DFT results

With DFT-r2SCAN, we obtain for BaMg2O3 (Cmc21) (no spin) a mean atomic volume of 15.2 Å³ per atom. As measured, HgAs2O6 (P-31m) has a volume of 11.28 Å³/atom (293 K, diffraction). Calculations on HgAs2O6 (#162) with DFT-r2SCAN yield a mean atomic volume of 11.5 Å³ per atom. Calculations on Ba3Sc2O6 (#139) with r2SCAN+rVV10 yield a mean atomic volume of 16.6 Å³ per atom. Calculations on Sb3S2 (R-3m) with r2SCAN+rVV10 yield a mean atomic volume of 25.7 Å³ per atom. Calculations on Nb2W3Mo4 (#139) with DFT-r2SCAN yield a mean atomic volume of 16.2 Å³ per atom. With DFT-r2SCAN, we obtain for A15 Ti3Pd a mean atomic volume of 16.1 Å³ per atom. Calculations on Ba7Ru16VO48 (P31m) with DFT-r2SCAN yield a mean atomic volume of 14.9 Å³ per atom. With r2SCAN+rVV10, we obtain for ScBC (#194) a mean atomic volume of 8.9 Å³ per atom. Calculations on BaPb(BO3)2 (R-3) with DFT-HSE06 yield a mean atomic volume of 13.6 Å³ per atom. With r2SCAN+rVV10, we obtain for Ta2CrB6 (#191) a mean atomic volume of 8.7 Å³ per atom. Calculations on scheelite-type strontium tungsten oxide with r2SCAN+rVV10 yield a mean atomic volume of 14.4 Å³ per atom. Calculations on KCuTe2 (#129) with r2SCAN+rVV10 yield a mean atomic volume of 28.6 Å³ per atom.